Computed values

- Al₃Zr₂ (Fdd2): r²SCAN ρ_calc 4.70 g/cm3, formation energy with respect to competing phases 8 meV per atom, cohesive energy (E_coh) 5.01 eV atom⁻¹, density of states at the Fermi energy 0.49 per eV per atom; vs experimental value: density 4.7 g/cm³ (X-ray density)
- Sr3V2O8 (R-3m): r2SCANh calculated band gap 5.07 eV; vs experimental value: band gap 3.45 eV (powder, 295 K, UV-visible diffuse reflectance)
- GaSiTe₃(101̄0) surface (P3̄1m): r2SCAN+rVV10 E_surf 0.26 J m⁻²
- GeP₂Se₆ (R3): r2SCAN+rVV10 net magnetization 0.00 μ_B/atom
- Na₄Fe(As₃O₉)₂·4H₂O (P1̄): r2SCAN+U incompressibility 34 GPa
- PTi₃ (P4₂/n): r²SCAN shear modulus of elasticity 87 GPa, Young's modulus E 220 GPa
- ordered MgTe₀.₈S₀.₂(110) surface (I4̄): r2SCAN+rVV10 E_surf 0.64 J m⁻²
- Pd5Te (C2/m): r2SCAN+rVV10, from the Fermi surface average plasma frequency ωp 3.50 eV
- Gd3GaO (Pm-3m): HSE (remark: without scattering by electrons or spins, k-mesh untested; metallic, and in good metals electrons carry most of the heat; the lattice part leaves out scattering by electrons, so may be too high) a-axis lattice thermal conductivity at 300 K (BTE, HSE06) 4.44 W m-1 K-1, κ_lat along the b axis at 300 K from the phonon Boltzmann equation in HSE06 4.44 W m-1 K-1, phonon thermal conductivity along c at 300 K from Boltzmann transport calculations with the HSE06 hybrid functional 4.44 W m-1 K-1, average isotopically pure lattice thermal conductivity at 300 K (BTE, HSE06) 4.50 W m-1 K-1, κph at 300 K along the most thermally conductive direction, from the BTE at the HSE06 level 4.44 W m-1 K-1
- BaCu₂Se₂ (Pnma): AMSET without the carriers' screening of phonons (r2SCAN's bands fitted to HSE06's, with spin-orbit coupling) AMSET hole drift mobility at T = 600 K 11 cm2/V·s, (S²σ)_max for hole doping (AMSET, T = 600 K) 4.7 μW/(cm K²), p-type Seebeck coefficient S (10¹⁹ cm⁻³, 600 K, AMSET) 343 μV/K, dimensionless figure of merit at 600 K, optimized over hole concentration, for an assumed phonon thermal conductivity 0.21, hole drift mobility along the second-best axis at T = 600 K from AMSET 7 cm2/V·s, inverse hole lifetime due to polar phonons in the impurity-free crystal at 600 K 209.0 per ps
- AlCo₃ (Fm3̄m): r²SCAN net magnetization 1.22 μ_B/atom
- Al₃As₂CuTe₂ (P4̄m2), temperature: 300, grain: 20, mass of: Te, mass: 79.0: Boltzmann equation in the hybrid HSE06, with Te's mass set to 79 coherence fraction κC/κL at 300 K (HSE06 phonon BTE, one element's mass changed) 0.51 %, relative contribution of four-phonon processes to the scattering of heat-carrying modes at 300 K, from the HSE06 Boltzmann transport equation with the atomic mass of one element modified 14.2 %, phonon mean free path at 50% cumulative lattice thermal conductivity at 300 K (BTE, HSE06, one element's mass changed) 98.4 nm, a-axis lattice thermal conductivity at 300 K (BTE, HSE06, atomic mass of one element modified) 15.98 W m-1 K-1, κph,b (300 K, HSE06 BTE, modified mass for one atomic species) 15.98 W m-1 K-1, HSE06 phonon thermal conductivity in the c direction at 300 K from the Boltzmann transport equation with the mass of one atomic species changed 8.01 W m-1 K-1
- rhodochrosite (MnCO3) (R-3c): HSE calculated band gap 5.37 eV
- FeB-type HfSi: r2SCAN, harmonic min ω_opt(Γ) (r2SCAN, < 0 if imaginary) 111 1/cm, highest Γ-point phonon frequency without LO-TO splitting (r2SCAN) 409 1/cm, lowest phonon frequency at cell-doubling wave vectors from r2SCAN (negative values denote imaginary modes) 74 1/cm, softest unstable phonon frequency calculated with the r2SCAN functional (negative, or 0 if there is none) 0 1/cm, highest r2SCAN phonon frequency 419 1/cm, avg. phonon freq. (DFT, r2SCAN) 237 1/cm
- O₃SiSr (P1̄): HSE calculated band gap 6.39 eV
- SnTi₃ (Pm3̄m): r2SCAN+rVV10 second-largest principal plasma energy ħω_p as a fraction of the largest 1, solar absorptance of a flat surface 44 %, visible light transmittance of a film 10 nm thick 24 %, plasmonic figure of merit −ε′/ε″ at 633 nm 0.06, R(633 nm) 56 %, reflectance difference between polarizations at 633 nm 0 points
- Ba9Ca3La4Fe8O30 (P1): r2SCAN+U (remark: the magnetic order is undecided) largest atomic magnetic moment 3.85 μB, magnetization 0.28 T, min(E_non-FM) − EFM -64 meV per magnetic atom
- ScHfSn (P4/nmm): G0W0@r2SCAN G0W0 quasiparticle lifetime of electrons 2 eV above the Fermi level 4.6 fs, electron inelastic mean free path λ at 2 eV in the G0W0 approximation 1.0 nm, electron inelastic mean free path λ at 5 eV in the G0W0 approximation 0.4 nm, inelastic lifetime τ of 2 eV holes in the G0W0 approximation 4.8 fs, G0W0 hole inelastic mean free path at 2 eV 1.3 nm
- O₅Y₂Zr (Cmcm), temperature: 300: r²SCAN largest eigenvalue of κ_lat (r2SCAN, phonon BTE, T = 300 K) 13.51 W m-1 K-1, isotropic average of the lattice thermal conductivity tensor at 300 K without isotopic disorder (phonon Boltzmann equation, r2SCAN meta-GGA) 11.33 W m-1 K-1, four-phonon scattering fraction for heat-carrying modes at 300 K from the Boltzmann transport equation with r2SCAN 6.1 %, phonon mean free path at 50% cumulative lattice thermal conductivity at 300 K (BTE, r2SCAN) 56.8 nm, κph,a (300 K, r2SCAN BTE) 11.75 W m-1 K-1, r2SCAN lattice thermal conductivity κL in the b direction at 300 K from the phonon Boltzmann equation 8.60 W m-1 K-1
- Ba₄O₃₆Si₁₂Sn₃Ti (P312): r²SCAN average volume per atom 13.8 Å^3/atom
- LiCu2Ge (Fm-3m): r2SCAN, for the best-conducting or the mean polarisation lowest plasmon energy for the electric field along the most conductive direction or averaged over directions 2.12 eV
- AlGd₃O₆(012̄) surface (P1̄): r²SCAN E_surf 0.92 J m⁻²
- Co₉Hf₂Th (R3̄m), u: 10.0, j: 1.2, double counting: fixed, bands: r2scan, kelvin: 600: r2SCAN+DMFT at 600 K with U = 10 eV, J = 1.2 eV and a fixed double counting, paramagnetic, with an assumed rate for phonons DMFT resistivity in the paramagnetic state at 600 K 91 μΩ-cm
- Nb₆O₂₉Sr₁₄ (P1): HSE net magnetization 0.00 μ_B/atom